First-principles data

Task: estimate the PET-OMAD-S (machine-learned potential) result for Ga5P4As (#8).
Answer: formation energy -0.38 eV/atom

Q: What does DFT-r2SCAN give for Hf2ZrTiSi4 (Pm)?
A: The formation energy is -0.85 eV/atom.

Q: What does DFT-PBE give for TiTaNbNi9 (#99)?
A: The formation energy is -0.27 eV/atom.

Task: estimate the DFT-PBEsol result for La2FeAlO6 (#123) (remark: doubtful: it includes the strain energy of another functional's geometry).
Answer: formation energy -2.87 eV/atom

Task: estimate the DFT (LDA) result for Mg4Ta2Se9 (#165) (remark: doubtful: it includes the strain energy of another functional's geometry).
Answer: formation energy -0.90 eV/atom

Q: What does SevenNet-0 (machine-learned potential) give for Sr2HfSnO6 (#123)?
A: The formation energy is -2.83 eV/atom.

Task: estimate the DFT-PBEsol result for MgNb2S6 (#136) (remark: doubtful: it includes the strain energy of another functional's geometry).
Answer: formation energy -0.86 eV/atom

Q: What does DFT-PBEsol give for CoAuNi2Ge4 (Pm)?
A: The formation energy is -0.24 eV/atom.

Q: What does rVV10 give for WMoO6 (#6)?
A: The formation energy is -2.18 eV/atom.

Q: What does DFT-PBEsol give for beta-chromium phosphate (remark: not the ground state)?
A: The formation energy is -2.17 eV/atom.

Q: What does DFT-PBEsol give for Fe2PtNi (Pmm2)?
A: The formation energy is -0.09 eV/atom.

Task: estimate the DFT (LDA) result for GeSb2Se2Te2 (#44).
Answer: formation energy -0.05 eV/atom

Q: What does PET-MAD-S 1.6 (machine-learned potential) give for SbB7P8 (#187) (remark: doubtful: it includes the strain energy of another functional's geometry)?
A: The formation energy is 0.28 eV/atom.

Q: What does optB88-vdW give for WMoTe4 (#6)?
A: The formation energy is -0.15 eV/atom.

Task: estimate the DFT-r2SCAN result for NiAs-type CoSb (P63/mmc).
Answer: formation energy -0.06 eV/atom
Experimentally, it has a formation enthalpy of -39.2 kJ/mol (at 298 K, by direct synthesis calorimetry).

Task: estimate the BLYP result for B4AlNAs4 (R3m) (remark: doubtful: it includes the strain energy of another functional's geometry).
Answer: formation energy -0.26 eV/atom

Task: estimate the r2SCAN+D4 result for RbAu4In6 (P-6m2) (remark: doubtful: it includes the strain energy of another functional's geometry).
Answer: formation energy -0.31 eV/atom

Task: estimate the DFT-PBEsol result for LiNbO3-type zinc metastannate.
Answer: formation energy -1.61 eV/atom

Q: What does rev-vdW-DF2 give for BiSb3Se3Te3 (R3m)?
A: The formation energy is -0.23 eV/atom.

Task: estimate the DFT-r2SCAN result for Ge3ZrO8 (#65).
Answer: formation energy -1.73 eV/atom

Task: estimate the DFT-r2SCAN result for Si3C (P21/m).
Answer: formation energy 0.66 eV/atom

Task: estimate the PET-OMAD-S (machine-learned potential) result for zinc tin nitride (#160).
Answer: formation energy 0.02 eV/atom

Task: estimate the MACE-MPA-0 (machine-learned potential) result for silicon carbide (#156) (remark: doubtful: it relaxed to a cell whose proportions differ from the given one's by over 8%).
Answer: formation energy 0.46 eV/atom
Experimentally, SiC (phase not stated) has a formation enthalpy of -15 kcal/mol (298 K).

Task: estimate the DFT-r2SCAN result for Ba2O3 (#109).
Answer: formation energy -2.27 eV/atom

Task: estimate the DFT (LDA) result for Bi2SbSe3 (#164).
Answer: formation energy -0.17 eV/atom

Q: What does DFT-PBE give for magnesium titanate (#160)?
A: The formation energy is -2.68 eV/atom.
Measurements on MgTiO3 (R-3) find a formation enthalpy of -1570 kJ/mol (298 K, Kubaschewski's thermochemical tables).

Task: estimate the DFT-PBEsol result for CuAlGaSe4 (#82).
Answer: formation energy -0.50 eV/atom

Task: estimate the DFT-r2SCAN result for PdPtSe2 (#164).
Answer: formation energy -0.21 eV/atom

Q: What does PET-OMAD-S (machine-learned potential) give for Rb2CdHfSe4 (#187)?
A: The formation energy is -0.77 eV/atom.

Q: What does r2SCAN+rVV10 give for PbGe3Te4 (#6)?
A: The formation energy is -0.12 eV/atom.

Task: estimate the DFT-PBEsol result for SnSi4Ge5 (#8).
Answer: formation energy 0.04 eV/atom

Q: What does DFT-PBE give for Hg2SSe (#186)?
A: The formation energy is -0.19 eV/atom.